Computed values

[RPBE] Pb2ZrSnO6 in P4mm: electron effective mass = 0.40 m_e
[DFT (r2SCAN)] Ge2Si4C in Cm, (010) biaxial strain, ε = -2%: density of states within about 0.4 eV of the Fermi level = 0.056 states/eV per atom
[DFT (PBE)] baddeleyite-type hafnium oxide, (010) biaxial strain, ε = -3%: electron effective mass = 1.09 m_e
[PET-OMat-S (machine-learned potential)] SiNbAlC in P-3m1: shear modulus (Hill average) = 30.72 GPa, Young's modulus (Hill average) = 85.53 GPa, elastic constant C11 = 252.5 GPa, elastic constant C12 = 88.11 GPa, elastic constant C13 = 70.80 GPa, elastic constant C33 = 230.4 GPa
[DFT (PBEsol)] Cs2CoO2 in I4/mmm (remark: doubtful: the average over energy may be far from the value at the Fermi level itself, and can even change the other way): density of states within about 0.2 eV of the Fermi level = 0.539 states/eV per atom, spin polarisation near the Fermi level = -42.53 %
[MACE-MPA-0 (machine-learned potential)] InGa3Sb4 in P-43m, -1.5% biaxial strain in the (111) plane: volume = 31 Å³/atom
[LAK] daubréelite (iron chromium sulfide), under an applied pressure of 2.5 GPa: density of states within about 0.4 eV of the Fermi level = 0.390 states/eV per atom, spin polarisation near the Fermi level = 99.95 %, largest spin moment on one atom = 3.481 μB [measured: FeCr2S4 (Fd-3m) at ambient pressure: ordered moment = 3.69 μB (for Fe, 4 K, neutron powder diffraction)]
[PET-OMAD-S (machine-learned potential)] PdPtGe in Pm: shear modulus (Hill average) = 35.39 GPa, Young's modulus (Hill average) = 99.73 GPa, Poisson's ratio (Hill average) = 0.409, longitudinal speed of sound in a polycrystal = 4.068 km/s, transverse speed of sound in a polycrystal = 1.596 km/s, elastic Debye temperature = 218.8 K
[DFT (r2SCAN)] TaTi3Si2Ge2 in Pmmm, +4.5% uniaxial strain parallel to [010]: volume = 16 Å³/atom
[PBE+U] Pb5HfV4O15 in Pmm2: formation energy = -2.3 eV/atom
[PET-OMAD-S (machine-learned potential)] ordered Ta0.5Nb0.5P in Pmm2, ordering with Pmm2 symmetry, 12% of pairs unlike: energy relative to the Pmm2 order with 25% unlike pairs = 0.852 meV/atom
[DFT-LDA] PbHg5S3Se3 in Cm: volume = 27 Å³/atom
[DFT (PBEsol)] ordered ZnS0.5Se0.5 in P3m1: hole mass (harmonic mean over directions) = 0.365 m_e
[DFT (PBE)] Hg3Bi2 in Pn-3m (remark: doubtful): density of states within about 0.2 eV of the Fermi level = 0.568 states/eV per atom
[MACE-MPA-0 (machine-learned potential)] CuAu-I-type GaAs0.5Sb0.5, (001) biaxial strain, ε = -2.4%: lowest optical phonon at the zone centre (negative if imaginary) = 61.92 cm⁻¹
[rev-vdW-DF2] WMoS3Se in P3m1: calculated band gap = 0.8 eV